DFT results

According to GLLB-SC, tetragonal ordered Hf0.5Ti0.5O2 in No. 119 has a theoretical band gap of 4.3 eV. In the lab, Hf0.5Ti0.5O2 (orthorhombic, Pbcn) shows an optical gap of 3.42 eV (nanostructure, nanocrystalline sputtered film, allowed indirect transition, optical transmission).
At the HSE06 level, monoclinic indium(II) sulfide (InS) in No. 12 ((010)-plane biaxial strain: +3%, cell clamped out of plane) shows a theoretical band gap of 1.3 eV. As measured, unstrained InS (β, orthorhombic, Pnnm) has a band gap of 2.07 eV (indirect).
According to LDA, monoclinic InCuBr4 in No. 10 has a theoretical band gap of 0.3 eV.
At the LDA level, orthorhombic ordered W0.25Mo0.75S2 in No. 25 shows a theoretical band gap of 0.7 eV.
At the PBE level, orthorhombic divanadium pentoxide (V2O5) in No. 55 (in the Ta2O5 lattice) (remark: doubtful: a control may not isolate what it is meant to, or may not be quite as described) shows a theoretical band gap of 0.7 eV. In experiments on unstrained V2O5 (Pmmn), the band gap is 2.1 eV.
According to rev-vdW-DF2, trigonal MoHfSe3Te in No. 156 ((0001) plane strained biaxially by +2%) has a theoretical band gap of 0.0 eV.
According to GW (G0W0 from PBE), tetragonal bismuth tetrathiophosphate (BiPS4) in No. 82 has a theoretical band gap of 1.4 eV.
At the r2SCAN level, monoclinic ordered AlP0.5As0.5 in No. 8 shows a theoretical band gap of 1.8 eV.
At the MS2 level, InGaAl2O6 in R3 shows a theoretical band gap of 3.2 eV.
At the BLYP level, orthorhombic sodium metaantimonate (NaSbO3) in No. 63 shows a theoretical band gap of 1.2 eV. Experimentally, NaSbO3 (ilmenite, R-3) has a band gap of 3.6 eV.
At the rSCAN level, orthorhombic Al2W3Nb3 in No. 25 shows a theoretical band gap of 0.0 eV.
At the GLLB-SC level, cubic perovskite caesium tin iodide (+2.4% strain along the [111] axis, no transverse cell relaxation) shows a theoretical band gap of 0.9 eV.
According to PBE0, trigonal ordered In0.5Ga0.5As in No. 156 (in the InGaSb2 lattice) (remark: doubtful: the run may have ended in a false, metastable or unconverged electronic or spin state) has a theoretical band gap of 0.6 eV. As measured, In0.5Ga0.5As (alloy, F-43m) has a band gap of 0.72 eV (polycrystal, 300 K, direct, n = 5e16 to 2.5e18 cm-3, photoconductivity).
According to PBEsol, orthorhombic ordered Co2Si0.25Ge0.75 in No. 44 (pressure: 8 GPa) has a theoretical band gap of 0.0 eV.
According to PBE, tetragonal HfSmSi in No. 139 (pressure: 2 GPa) has a theoretical band gap of 0.0 eV.
At the RPBE level, tetragonal SnZrBa2O6 in No. 123 shows a theoretical band gap of 2.4 eV. Experiment gives BaZr0.5Sn0.5O3 (alloy, Pm-3m) a band gap of 4.2 eV (UV-vis diffuse reflectance at room temperature).
According to PBEsol+D3, zinc blende aluminum monophosphide in No. 216 has a theoretical band gap of 1.5 eV. Experiment gives AlP (F-43m) a band gap of 2.41 eV (adamantine, 300 K).
At the GW (G0W0 from PBE) level, monoclinic ordered GeS0.5Se0.25Te0.25 in No. 6 ((001) plane strained biaxially by +2%) shows a theoretical band gap of 1.2 eV.
According to B3LYP, SnS2 in P42/nmc has a theoretical band gap of 2.3 eV. In the lab, SnS2 (P-3m1) shows a band gap of 2.2 eV (298 K, direct).
At the PBE0@PBE level, rhombohedral SnCaO2 in No. 160 (in the BaSnO2 lattice) shows a theoretical band gap of 2.4 eV.
At the HSE06 level, trigonal Zr2HfS3Se3 in No. 156 (ε_[11-20] = -3%, uniaxial) shows a theoretical band gap of 0.9 eV.
According to PBEsol, rhombohedral TaLi2SbO6 in No. 148 has a theoretical band gap of 3.0 eV.
At the GW (G0W0 from PBE) level, zinc-blende SiGe in F-43m shows a theoretical band gap of 1.0 eV. Experimentally, Si0.5Ge0.5 (alloy, amorphous) has an optical gap of 1.43 eV (film, hydrogenated a-Si,Ge:H, about 50 at.% Ge, magnetron sputtered, Tauc plot).
At the optB86b-vdW level, trigonal Mo3Si5C8 in No. 156 ((10-10) plane strained biaxially by +1%) shows a theoretical band gap of 0.0 eV.